Q: What does DFT-HSE06 give for Ni substituting for Ga (6-fold site) in β-Ga2O3 (C2/m) (12.5% Ni) (remark: doubtful)?
A: The calculated largest eigenvalue gap in the neighborhood of the Fermi level is 2.097 eV.
In experiments on undoped Ga2O3 (beta, monoclinic, C2/m), the band gap is 4.6 eV (powder, 300 K, diffuse reflectance).